First-principles data

We ran LDA on Al₂GaBSb₄ (Pm) and found that its cell volume per atom is 25 Å^3/atom.

We ran HSE on Mg₂CaP₂O₈ (P-3) and found that its computed direct gap Eg,dir is 6.809 eV.

We ran LAK on InScAl2Sb4 (I-4) and found that its computed energy gap is 1.3 eV.

Experimentally, unstrained AgInO2 (3-layer polytype, R-3m) has a highest zone-centre phonon of 614 cm⁻¹ (powder, Raman). When delafossite AgInO2 (R-3m) (-2% uniaxial strain along [11-20]) is calculated with GGA-PBEsol (remark: without LO-TO splitting), the maximum zone-center phonon frequency (no LO-TO splitting) is 604 cm-1.